Simulation summary

ScCu2 (I4/mmm)
functional: LAK
remark: doubtful: it includes the strain energy of another functional's geometry
formation energy per atom: -0.19 eV per atom

ZrSiC2 (P63mc, #186)
functional: LDA
volume per atom: 12.9 A^3/atom

LuIn3 (Pm-3m, #221)
functional: GGA-PBEsol
remark: doubtful
mean magnitude of the group velocity on the Fermi surface: 7.275 10⁵ m/s

In4Se3S (P3m1)
functional: PBE+D3(BJ)
volume per atom: 28.7 A^3/atom

Pb5GeS4Se2 (C2/m)
functional: GGA-PBE
remark: doubtful
hole effective mass (harmonic mean over directions): 0.137 mₑ

α-NaOH (Cmcm), -1.5% uniaxial strain along [100], other dimensions held
functional: WC
average electron effective mass: 0.49 mₑ

TiS2 (P-3m1, #164)
functional: r2SCAN+rVV10
volume per atom: 19.3 A^3/atom
measured: volume 18.96 Å³/atom (diffraction)

GeTi3C3Sn (P3m1, #156)
functional: rVV10
formation energy per atom: -0.05 eV per atom

GaAlAsSb (R3m)
functional: SevenNet-l3i5 (machine-learned potential)
formation energy per atom: -0.28 eV per atom

Li2MnCoAs2 (P-4m2, #115)
functional: GGA-PBE
remark: doubtful
volume per atom: 15.2 A^3/atom

Zn3WS6 (Fm-3m, #225)
functional: GGA-PBE
density ρ: 4.440 g/cm^3
mean nearest-neighbor separation: 2.551 Å
a-axis lattice constant: 9.496 Å
mean distance between the Zn site and its first-shell neighbors: 3.167 Å

CaTaSbO6 (F-43m, #216)
functional: GGA-PBEsol
remark: doubtful
hole effective mass (harmonic mean over directions): 1.418 mₑ